Computed values

BTaO4 in I4_1/amd, No. 141 / PBE / volume per atom 9.1 Å³/atom [measured: volume = 8.82 Å³/atom (diffraction)]
Hg5SSe4(11-20) in R3m, No. 160, slab thickness = 6.5 Å / r²SCAN / valence band maximum below the vacuum level 5.51 eV
zirconium ruthenium phosphide in P31m, No. 157 / PBEsol / density of states within about 0.4 eV of the Fermi energy 0.515 states/eV per atom
SnPt2Se6 in P-3m1, No. 164, antimony on the selenium site (SbSe) (site 2 of 3), doped with 4.17% antimony / r2SCAN+D3(BJ) / density of states within about 0.4 eV of the Fermi energy 0.190 states/eV per atom
half-Heusler MgCuBi in F-43m, (110) surface, 11.2 Å film / optB88-vdW / density of states within about 0.2 eV of the Fermi energy 0.209 states/eV per atom
Na2TaNbS6 in R3, No. 146 / PBE / density 3.903 g/cm3 / average nearest-neighbor distance 2.407 Å / lattice parameter a 6.697 Å / unit-cell parameter c 16.83 Å / mean interatomic distance between sodium and its 6 nearest neighbouring atoms 2.922 Å
wurtzite SiGe(11-20) in P6_3mc, No. 186, slab thickness 7.9 Å, H-passivated / MS2 / EA 2.91 eV
B1 silver chloride(001), slab thickness = 11.2 Å / PBEsol / computed direct band gap 2.124 eV [measured: bulk AgCl (Fm-3m): smallest direct gap = 5.1 eV (roughly, at an unstated temperature, from the absorption edge)]
CaNi2Si2 in I4/mmm, No. 139, neutral nickel vacancy (VNi), 25-atom host supercell / PBE / mean outward displacement of first-shell atoms from the defect site -0.109 Å / max. displacement of host atoms 0.139 Å
Ti2NbMoN4 in P-3m1, No. 164, antimony on the molybdenum site (SbMo), substitution level 1/4 / r²SCAN / density of states within about 0.4 eV of the Fermi energy 0.526 states/eV per atom
lithium niobate-type zinc metagermanate / PBEsol / lattice parameter a 5.031 Å / unit-cell parameter c 13.08 Å / density 6.463 g/cm3 / average nearest-neighbor distance 1.899 Å / shortest interatomic contact 1.880 Å
WMoSi4(100) in C2/m, No. 12, slab thickness = 7.8 Å / RPBE / density of states within about 0.2 eV of the Fermi energy 0.531 states/eV per atom
CrMnB8 in C2/m / MACE-MPA-0 (machine-learned potential) / lowest zone-center optical phonon frequency (negative if imaginary) 195.2 1/cm
PbSn4Se5(100) in I4/mmm, No. 139, slab thickness = 4.3 Å / PBE / valence band maximum below the vacuum level 4.76 eV
Ga3AlAs4(010) in Cm, No. 8, slab thickness = 8.2 Å / PBE / valence band maximum below the vacuum level 5.08 eV
α-quartz silica(0001), slab thickness = 9.1 Å / PBE (remark: doubtful: it includes the strain energy of another functional's geometry) / surface energy σ 2.29 J/m² [measured: SiO2 (quartz, P3121): mean surface energy = 0.78 J/m² (powder)]